Calculated properties

crystal, space group, method, remark, calculated band gap [eV], experiment
Ag2ZnSiSe4, I-4, HSE06 hybrid DFT, -, 2.0, -
BiMoO4, Cmcm, r2SCAN meta-GGA, -, 0.0, -
catangasite (Ca3Ga3TaSi2O14), -, r2SCAN meta-GGA, -, 4.8, -
Hg4CdTe5, P3m1, HSE06 hybrid DFT, -, 0.2, "Hg4CdTe5 (alloy, F-43m): band gap = 0.15 eV (295 K, standard empirical value)"
LaMg2PN4, I-42m, HSE06 hybrid DFT, -, 3.8, -
verbeekite (PdSe2), -, r2SCANh, -, 0.8, "PdSe2 (distorted pyrite-type orthorhombic, Pbca): band gap = 0.4 eV"
wurtzite BeO, P63mc, HSEsol, -, 9.7, "band gap = 10.5 eV (wurtzite, approximate value)"
CaNi4Si, Cmmm, r2SCAN meta-GGA, -, 0.0, -
Ca3FeRhO6, R-3c, HSE06 hybrid DFT, -, 2.8, -
Y2SiS, I41/amd, HSE06 hybrid DFT, -, 0.0, -
SrCa3O4, Cmmm, HSE06 hybrid DFT, -, 5.1, -
thortveitite-type Sc2Si2O7, -, DD-r2SCANH, -, 8.1, -
CdAl4As4S, Pmn21, HSE06 hybrid DFT, -, 2.3, -
K2NaAlAs2, Ibam, DD-RSH-CAM with spin-orbit coupling, -, 2.3, -
Al2HfO5, Cmcm, HSE06 hybrid DFT, -, 6.8, -
NaOCN, R3m, HSE06 hybrid DFT, -, 6.0, -
AgZn2AlS4, I-42m, DD-RSH-CAM with spin-orbit coupling, -, 3.8, -
Li3TlCl6, C2/m, HSE06 hybrid DFT, -, 3.6, -
KTa(PO4)2, C2/m, HSE06 hybrid DFT, -, 5.0, -
RuC4O4, Ibam, DD-RSH-CAM with spin-orbit coupling, -, 4.3, -
Ra2ErO3Cl, P4/nmm, HSE06 hybrid DFT, 4f levels left out, 4.9, -
spinel MgSc2S4, -, HSE06 hybrid DFT, -, 2.6, "band gap = 3.0 eV (powder, 300 K, optical)"
SrRhAl4Si2, P4/mmm, r2SCAN meta-GGA, -, 0.0, -
ScHf4N6, Cmcm, r2SCAN meta-GGA, -, 0.0, -
Ga2AlN3, Cmc21, G0W0 with spin-orbit coupling, -, 4.4, "Ga2AlN3 (alloy, P63mc): band gap = 4.09 eV (film, photoluminescence peak)"
Ag2BeSnTe4, I-42m, HSE06 hybrid DFT, -, 0.3, -
Ag8Hg3Sn4ReSe16, P1, HSE06 hybrid DFT, -, 0.5, -
CeAuSb2, P4/nmm, r2SCAN+rVV10, -, 0.0, "band gap = 0 eV (a metal, no gap)"
Na2Ca3Si3O10, C2/c, HSE06 hybrid DFT, -, 6.2, -
MgHgZn2Se4, I-42m, HSE06 hybrid DFT, -, 1.9, -
MgSn7Nb8O28, C2, r2SCANh, -, 3.0, -
(NH4)8Ge(TeBr6)3Br6, Pm-3m, HSE06+D3, -, 2.0, -